Calculations on tetragonal ordered KAgSe0.5Te0.5 (No. 99) (uniaxial strain ε = +2.4% along [001]) with PET-OMat-S+D3(BJ) (machine-learned potential) yield a cell volume per atom of 27 A^3/atom.

With r²SCAN, we obtain for orthorhombic O4 Si1 Ti1 (No. 65) (-0.5% isotropic strain within the (001) plane) a cell volume per atom of 9 A^3/atom.

With LDA, we obtain for cubic Gd1 Ru2 (No. 227) (+1.2% isotropic strain within the (001) plane) a cell volume per atom of 17 A^3/atom.

With optB88-vdW, we obtain for trigonal C1 Pt1 Si1 Sn1 (No. 156) (remark: doubtful: it includes the strain energy of another functional's geometry) a heat of formation of 0.1 eV/atom.

With PET-OMAD-S+D3(BJ) (machine-learned potential), we obtain for hexagonal Ge3 Hf3 N8 (No. 174) a c44 of 33.55 GPa, a νH of 0.378, a longitudinal wave speed cL in a polycrystal of 4.953 km s⁻¹, a polycrystalline shear wave velocity of 2.192 km s⁻¹ and a Debye temperature derived from elastic moduli of 303.7 K.

Calculations on tetragonal Al8 La1 V4 (No. 139) with PBE yield a total magnetic moment per atom of 0.0 Bohr magnetons per atom.

Calculations on rhombohedral Si2 Ta1 Zr1 (No. 166) (-2% isotropic strain within the (0001) plane) with PBEsol (remark: doubtful) yield a mean Fermi velocity ⟨vF⟩ of 5.338 10⁵ m/s.

With revTPSS, we obtain for trigonal Ge1 O8 Si2 Ti1 (No. 156) (keeping the ZrGeSi2O8 lattice) a computed lowest direct band-gap energy E_dir of 4.215 eV.

With PBE0@PBE, we obtain for cristobalite-type GeO2 (No. 92) (+1% strain along the [110] axis, no transverse cell relaxation) a computed energy gap of 6.1 eV. Experiment gives unstrained GeO2 (rutile, P42/mnm) a band gap of 4.6 eV (single crystal, spectroscopic ellipsometry).

Calculations on rhombohedral Fe1 O3 Sb1 (No. 161) with LDA (remark: not the ground state) yield a total magnetic moment per atom of 0.9 Bohr magnetons per atom.

Calculations on monoclinic Al1 B2 N3 (No. 8) (uniaxial strain ε = +1% along [001]) with GW (G0W0 from PBE) yield a computed lowest direct band-gap energy E_dir of 4.741 eV.

With r2SCAN+D3(BJ), we obtain for layered α-LiAlO2 (+0.75% isotropic strain within the (0001) plane) a reciprocal of the direction-averaged inverse hole effective mass of 1.744 mₑ.

With WC, we obtain for tetragonal Al2 Cu1 Ti1 (No. 123) (remark: doubtful: it includes the strain energy of another functional's geometry) a heat of formation of -0.4 eV/atom.

Calculations on tetragonal ordered SnHf0.5Ti0.5O3 (No. 107) (external pressure of 4 GPa) with RPBE (remark: doubtful: it relaxed to a cell whose proportions differ from the given one's by over 8%) yield a computed lowest direct band-gap energy E_dir of 2.231 eV.

With MACE-MPA-0 (machine-learned potential), we obtain for hcp Mg (P63/mmc) (at 4 GPa) a cell volume per atom of 21 A^3/atom. Experimentally, Mg (P63/mmc) at ambient pressure has a volume of 23.24 Å³/atom (diffraction).

Calculations on cubic La2 Ni1 S6 Ti1 (No. 225) with PBEsol yield a cell volume per atom of 19 A^3/atom.

With PBE+D3(BJ), we obtain for WSTe (P-3m1) (P-3m1 order with 10% unlike pairs) a cell volume per atom of 21 A^3/atom.

With revPBE+D3(BJ), we obtain for CsCl-type MgAu (-3% isotropic strain within the (111) plane) a N(E) within ~0.2 eV of EF of 0.272 states/eV per atom, a mean Fermi velocity ⟨vF⟩ of 13.53 10⁵ m/s, a strain energy Es of 21.91 meV atom⁻¹ and an average in-plane stress (σxx + σyy)/2 (tensile > 0) of -7.225 GPa.

Calculations on HfZr2TiO8 (Cm) (at 4 GPa) with PBE (remark: doubtful) yield a reciprocal of the direction-averaged inverse hole effective mass of 3.106 mₑ.

With SevenNet-l3i5 (machine-learned potential), we obtain for orthorhombic Ga3 Pd1 Sr1 (No. 63) (uniaxial strain ε = +3% along [100]) (remark: doubtful: it relaxed to a cell whose proportions differ from the given one's by over 8%) a cell volume per atom of 21 A^3/atom.

Calculations on orthorhombic Al2 As3 Ga1 (No. 44) with HSE06@PBE yield a computed lowest direct band-gap energy E_dir of 2.197 eV.

With r²SCAN, we obtain for tetragonal ordered CdS0.4Se0.4Te0.2 (No. 119) a heat of formation of -0.7 eV/atom.

Calculations on trigonal K1 Na1 Sn7 (No. 156) with PET-OMat-S (machine-learned potential) yield a cell volume per atom of 31 A^3/atom.

With LDA, we obtain for monoclinic Ge1 Ni1 Ru3 Si3 (No. 6) a N(E) within ~0.2 eV of EF of 0.399 states/eV per atom.